Calculations on hexagonal SrPd5 [P6/mmm, hexagonal] with rSCAN yield a calculated band-gap energy of 0.00 eV. With rev-vdW-DF2, we obtain for orthorhombic Si2GeSn [Pmm2, orthorhombic] ((001) biaxial strain, ε = +2.25%) (remark: without LO-TO splitting) a highest phonon wavenumber at q = 0 (without LO–TO splitting) of 408 1/cm. Calculations on trigonal PdAuGaSb [P3m1, trigonal] with r²SCAN yield a volume per atom of 19.8 Å³/atom. Calculations on tetragonal YInN2 [P-4m2, tetragonal] with LDA yield a lowest q = 0 optical phonon frequency ν_opt (minus sign if imaginary) of 132.6 1/cm. With GGA-PBE, we obtain for w-BN [P63mc] a calculated smallest direct gap of 8.308 eV. Measurements on BN (hexagonal (h-BN), P63/mmc) find a smallest direct gap of 6.4 eV (film, 300 K, photocurrent spectroscopy). Calculations on Na2Zn [I4/mcm] with optB88-vdW yield a C33 of 50.18 GPa, a C44 of 11.57 GPa, a VRH Poisson's ratio of 0.258, a polycrystalline longitudinal sound velocity of 3.964 km s⁻¹, a v_t (polycrystal) of 2.263 km s⁻¹ and an elastic-constant Debye temperature T_D of 255.3 K. Calculations on CsCl-type YAu with r²SCAN yield a formation energy from the elements of -0.95 eV/atom. With LDA+SOC, we obtain for trigonal Ru2Pt [P-3m1, trigonal] an electronic density of states near the Fermi level (within about 0.2 eV) of 1.024 states/eV per atom and a mean carrier speed at the Fermi energy of 5.023 10⁵ m/s. Calculations on antifluorite Li2S [Fm-3m, cubic] ((111) biaxial strain, ε = -1.2%) with GGA-PBE yield an electron effective mass of 0.40 m_e. With GGA-PBEsol, we obtain for trigonal GaBNP [P3m1, trigonal] ((0001) biaxial strain, ε = +3.6%) (remark: doubtful: the gap is so narrow that the bands may be inverted) an electron effective mass of 0.22 m_e. Calculations on hexagonal Nb2WCN2 [P-6m2, hexagonal] with GGA-PBEsol yield a C33 of 735.9 GPa, a C44 of 214.2 GPa, a free-carrier plasma energy averaged over all directions of 2.585 eV, an intraband plasma frequency ω_p (E ∥ ab) of 3.067 eV, a Drude ħω_p (c-axis component) of 1.113 eV and a ρ_0λ averaged over transport directions of 24.33 10⁻¹⁶ Ω m². With GGA-PBEsol, we obtain for LiPN2 [I-42d] (+1% uniaxial strain along [100]) a volume per atom of 9.3 Å³/atom. Experimentally, unstrained LiPN2 (I-42d) has a volume of 9.31 Å³/atom (diffraction). Calculations on zinc-blende AlP [F-43m] with LDA yield an electron effective mass of 0.31 m_e. Calculations on trigonal MgZnSe2 [P3m1, trigonal] with GGA-PBEsol yield a C13 of 37.24 GPa, a C33 of 96.50 GPa, a C44 of 15.25 GPa, a VRH Poisson's ratio of 0.346, a polycrystalline longitudinal sound velocity of 4.354 km s⁻¹ and a v_t (polycrystal) of 2.113 km s⁻¹. With HSE03, we obtain for tetragonal B2AsBi [P-4m2, tetragonal] (in the unit cell of B2AsSb) a calculated smallest direct gap of 1.134 eV. With r²SCAN, we obtain for hexagonal WMo3N4 [P-6m2, hexagonal] a lowest q = 0 optical phonon frequency ν_opt (minus sign if imaginary) of 108.8 1/cm.